Calculated properties

crystal & symmetry & system & lab value & method & result \\
\hline
tetragonal InGaN2 & No. 115 & under uniaxial strain of +3% in the [001] direction & - & GGA-PBEsol & volume 13.4 Å³ per atom \\
WS2 & - & 2D sheet, biaxially strained in plane by +4% & - & GGA-PBE & ionization potential 5.49 eV \\
hexagonal TaP & No. 189 & - & TaP (I41md): bulk modulus 225 GPa (synchrotron XRD in a diamond anvil cell) & PET-OMat-S (machine-learned potential) & bulk modulus 161 GPa \\
BaZrTi2O7 & Imma & - & - & r²SCAN & hole mass (harmonic mean over directions) 0.795 m_e \\
Fe2Ru3Ni3 & Pmmm & - & - & GGA-PBEsol & density of states within about 0.2 eV of the Fermi level 1.094 states/eV per atom; spin polarisation near the Fermi level 2.30 %; largest spin moment on one atom 2.359 μB \\
Bi2O3 & R-3c & - & Bi2O3 (monoclinic, P21/c): density 9200 kg/m³, or 9.2 g/cm³ & GGA-PBEsol & density 9.699 g/cm³; mean distance to the nearest neighbour 2.277 Å; lattice constant a 6.304 Å; mean distance from the Bi site to its 6 nearest neighbours 2.383 Å \\
AuCu3-type LaSn3 & - & - & bulk modulus 51.5 GPa (295 K, from elastic constants of the neutron phonon dispersion) & MACE-MPA-0 (machine-learned potential) & bulk modulus 52 GPa \\
hexagonal H4NF & - & - & - & GGA-PBEsol & computed smallest direct gap 6.558 eV \\
Ge6STe5 & P1 & +1.5% biaxial strain in the (001) plane & - & GGA-PBEsol & longest distance from Ge to its first shell of neighbours 3.245 Å \\
Mn2ZrTiO6 & R3 & - & - & LDA+U & computed smallest direct gap 2.491 eV \\
hexagonal MoSSe & No. 186 & under biaxial strain of +2.4% in the (0001) plane & - & LDA & lowest optical phonon at the zone centre (negative if imaginary) 29.15 cm⁻¹ \\
trigonal InAl2P3 & No. 156 & - & - & GGA-PBEsol & volume 22.0 Å³ per atom \\
orthorhombic HfTiSi4 & No. 22 & - & - & PET-OMat-S (machine-learned potential) & volume 15.3 Å³ per atom \\
Pb3Mo2O7 & I4/mmm & - & - & r²SCAN & density of states within about 0.4 eV of the Fermi level 0.416 states/eV per atom \\
Sn5Ge3 & Cm & Cm order with 62% unlike pairs & - & r²SCAN & density of states within about 0.2 eV of the Fermi level 0.041 states/eV per atom; energy relative to the Cm order with 75% unlike pairs 0.667 meV/atom \\
CuCo2BiO4 & C2/m & at 5 GPa & - & LDA & computed band gap 0.00 eV \\
rhombohedral Zn7S2Se5 & No. 160 & under uniaxial strain of +2.25% in the [0001] direction, other dimensions fixed & - & GGA-PBE & mean distance to the nearest neighbour 2.450 Å; shortest distance from Zn to its first shell of neighbours 2.388 Å; longest distance from Zn to its first shell of neighbours 2.522 Å \\
rhombohedral Ti2Pd2AlP & No. 160 & - & - & r²SCAN & volume 17.0 Å³ per atom \\
cubic CaH2 & No. 225 & - & CaH2 (Pnma): volume 12.23 Å³/atom (293 K, diffraction) & GGA-PBEsol & volume 12.9 Å³ per atom \\
monoclinic VSeO4 & No. 14 & magnetic moments reversed on every other (010) plane & - & PBE0 & computed band gap 4.15 eV \\
monoclinic InGa3Al2P6 & No. 6 & under uniaxial strain of +0.5% in the [010] direction & - & SevenNet-l3i5 (machine-learned potential) & energy relative to the unstrained cell 0.179 meV/atom; uniaxial stress, positive in tension 0.518 GPa \\
fcc Ru & - & - & Ru (P63/mmc): volume 13.55 Å³/atom (diffraction) & GGA-PBE & volume 13.8 Å³ per atom \\
tetragonal HfZrNbN3 & No. 107 & - & - & r²SCAN & lattice constant a 3.179 Å; lattice constant c 13.63 Å; density 9.752 g/cm³; mean distance to the nearest neighbour 2.203 Å; shortest distance from Nb to its first shell of neighbours 2.254 Å; longest distance from Nb to its first shell of neighbours 2.349 Å \\
Sr2ZrTiO6 & I4/m & -1.5% uniaxial strain along [110] & - & GGA-PBEsol & computed band gap 2.70 eV \\